Measurements on InN (P63mc) find a nanoindentation hardness of 8.8 GPa (295 K, nanoindentation on the basal faces) and a Debye temperature of 660 K (298 K). Measurements on InN (P63mc) find a C44 of 55 GPa (film, grazing-incidence inelastic x-ray scattering). At the PBEsol level, wurtzite InN (P63mc) shows a c44 of 47.88 GPa, a νH of 0.325, a Vickers hardness HV from an empirical formula of 8.143 GPa, a longitudinal wave velocity of the polycrystalline aggregate of 5.481 km/s, a speed of sound (shear waves, polycrystal) of 2.793 km/s and an elastic-constant Debye temperature TD of 373.9 K.
At the SevenNet-0 (machine-learned potential) level, tetragonal MoCuCo₂ (P4/mmm) (remark: doubtful: it relaxed to a cell whose proportions differ from the given one's by over 8%) shows a c44 of 54.50 GPa and a νH of 0.404.
At the rigid-ion Morse (force field) level, tetragonal BaSrZr₂O₆ (P4/mmm) shows a c44 of 75.59 GPa, a νH of 0.263, a longitudinal wave velocity of the polycrystalline aggregate of 7.429 km/s, a speed of sound (shear waves, polycrystal) of 4.212 km/s and an elastic-constant Debye temperature TD of 570.8 K.
At the PET-OMat-S (machine-learned potential) level, rhombohedral Ti₂Ni₂AlSb (R3m) shows a c44 of 75.05 GPa.